Simulation summary

1. Cd4HgS4Te [I-4m2]: r²SCAN ρ_calc 5.512 g/cc, average distance from each atom to its closest neighbor 2.585 Å, unit-cell parameter a 4.284 Å, cell parameter along the c axis 29.75 Å, average of the 4 shortest interatomic distances from the Hg site 2.577 Å
2. rhombohedral Nb₂AlC [#160]: r²SCAN phonon contribution to the basal-plane electrical resistivity at 300 K 11.38 micro-ohm cm, c-axis ρ_e-ph at 300 K 65.85 micro-ohm cm, electron-phonon coupling parameter 0.343, electron mean free path (EMFP) at 300 K 9.057 nm [measured: Nb2AlC (211 MAX phase, P63/mmc): resistivity 39 μΩ cm (300 K); Nb2AlC (P63/mmc): resistivity 29 μΩ cm (300 K)]
3. Cd2STe [Pmn21]: HSE volume per atom 30.0 Å^3/atom
4. rhombohedral Ta₂CAs [#160]: GGA-PBEsol single-crystal elastic constant C13 195.1 GPa, single-crystal elastic constant C33 389.6 GPa, single-crystal elastic constant C44 175.3 GPa, polarization-averaged intraband plasma energy 5.872 eV, ω_p (basal plane) 5.714 eV, Drude plasma frequency for light polarized along c 6.176 eV
5. tetragonal AgCuZnPbTe₄ [#82]: PET-MAD-S 1.6 (machine-learned potential) polycrystalline shear modulus in the Voigt-Reuss-Hill approximation 14.00 GPa, polycrystalline Young's modulus (Hill) 37.89 GPa, single-crystal elastic constant C11 55.20 GPa, single-crystal elastic constant C12 36.96 GPa, single-crystal elastic constant C13 37.58 GPa, single-crystal elastic constant C33 52.57 GPa
6. MgCdAt4 [I41/a]: PET-MAD-S 1.6+D3(BJ) (machine-learned potential) volume per atom 42.4 Å^3/atom
7. tetragonal BaRu₂GeAs [#107]: r²SCAN calculated VBM–CBM gap 0.00 eV
8. Ti3Rh5 [P4/mmm]: r2SCAN+SOC density of states within about 0.2 eV of the Fermi energy 0.810 states/eV per atom
9. LiAg5In2Al4Se12 [I-4]: MACE-MPA-0 (machine-learned potential) Debye temperature from elastic constants 195.1 K
10. rhombohedral Zn₅Se₂Te₃ [#160]: Stillinger-Weber (force field) (remark: without LO-TO splitting) ω_max(Γ) 317 cm-1
11. IrNi [Pmmn], on the lattice of IrRh: r²SCAN density of states within about 0.2 eV of the Fermi energy 1.441 states/eV per atom, mean Fermi speed 2.496 10⁵ m/s, polarization-averaged intraband plasma energy 4.944 eV, ⟨ρλ⟩ (orientational average) 6.992 10⁻¹⁶ Ω m²
12. tetragonal Ta₂Si [#140], +2.4% uniaxial strain along [100]: r²SCAN cell parameter along the c axis 5.017 Å, ρ_calc 13.36 g/cc, average distance from each atom to its closest neighbor 2.596 Å, shortest Si–X distance (X in the first shell) 2.509 Å, maximum first-shell bond length around silicon 2.645 Å, average lateral strain -0.731 % [measured: unstrained Ta2Si (Al2Cu type, tetragonal, I4/mcm): a = 6.157, c = 5.039 Å; unstrained Ta2Si (I4/mcm): density 13.54 g/cm³ (X-ray)]
13. monoclinic Rb₂CaThO₄ [#10], +3.6% biaxial strain in the (010) plane: r²SCAN unit-cell parameter a 6.396 Å, b lattice parameter 3.603 Å, cell parameter along the c axis 7.093 Å, ρ_calc 5.404 g/cc, average distance from each atom to its closest neighbor 2.519 Å, shortest Th–X distance (X in the first shell) 2.309 Å
14. Ti6ZnAl [Pm-3]: GGA-PBEsol density of states within about 0.2 eV of the Fermi energy 0.915 states/eV per atom, polycrystalline shear modulus in the Voigt-Reuss-Hill approximation 68.52 GPa, polycrystalline Young's modulus (Hill) 172.8 GPa, single-crystal elastic constant C11 229.5 GPa, single-crystal elastic constant C12 65.79 GPa, single-crystal elastic constant C44 60.84 GPa
15. tetragonal RuPt₄ [#87]: RPA@r2SCAN ΔH_f -0.02 eV per atom
16. tetragonal InAl₂N₃ [#119]: HSE calculated VBM–CBM gap 2.94 eV